First-principles data

1. ScZr3Ga2 [P-4m2]: PBEsol resistivity at 300 K 60.9 μΩ cm
2. AlAuPd2 [No. 123]: PET-OMAD-S (machine-learned potential) bulk modulus 168 GPa
3. Na2SbInTe4 [No. 10]: PBEsol (remark: without LO-TO splitting) top optical phonon 170 cm⁻¹
4. Na2GeMoN4 [No. 82], +1.6% uniaxial strain along [001]: r2SCAN static permittivity 12.4
5. ZnPb3O4 [Pmm2], on the lattice of ZnSn3O4: rVV10 lowest optical phonon at the zone centre (negative if imaginary) 48.03 cm⁻¹
6. hexagonal-diamond Ge [P63/mmc], +2% uniaxial strain along [1-100]: PBEsol lowest optical phonon at the zone centre (negative if imaginary) 49.83 cm⁻¹
7. cubic NO2 [No. 204]: HSE06+D3(BJ) volume 13.2 Å³ per atom [experiment: volume 12.94 Å³/atom (100 K, diffraction)]
8. Lu4Ti2MgZnN2 [I4/mmm]: HISS volume 18.3 Å³ per atom